DFT results

When a neutral Sb vacancy in a sheet of SnBiSbTe4 (28-atom cell) is calculated with DFT (PBE) (remark: doubtful), the workfunction is 5.1 eV.

We ran rSCAN on a sheet of ZrSSe [P3m1] (4 layers) (remark: doubtful) and found that its E$_{vac}$ − E$_{CBM}$ is 5.5 eV.

We ran vdW-DF-cx on GeO$_2$ [P6$_4$22] and found that its volume is 16 Å³ per atom. When GeO2 (P42/mnm) is measured, the volume is 9.26 Å³/atom (diffraction).

We ran DFT (PBEsol) on ordered Sn$_{0.25}$Si$_{0.25}$Ge$_{0.5}$ [Pm] and found that its volume is 25 Å³ per atom.

We ran DFT (PBE) on the (100) surface of Ga$_2$AlP$_3$ [I$\bar{4}$m2] (slab thickness = 7.7 Å) (remark: doubtful: it includes the strain energy of another functional's geometry) and found that its surface energy is 0.8 J/m2.

When a silicon atom occupying a gallium lattice site (site 1 of 2) in ordered Ga$_{0.4}$Al$_{0.6}$As [Cm] (on 1 of 6 sublattice sites) is calculated with r2SCAN meta-GGA, the a-axis lattice constant is 7.006 Å, the unit-cell parameter b is 4.017 Å, the cell parameter along the c axis is 16.43 Å, the mean dopant-site bond length (CN = 4) is 2.411 Å and the volumetric strain based on volume per atom is 0.226 %.

We ran r²SCAN+D3(BJ) on a free-standing 2D crystal of HfTaTe$_4$ [P2/m] (4 ML) and found that its energy of cleavage is 0.4 J/m2.

When the (010) surface of NbTiO$_4$ [Cmmm] (slab thickness = 13.6 Å) is calculated with MACE-MPA-0 (machine-learned potential), the surface energy is 0.4 J/m2.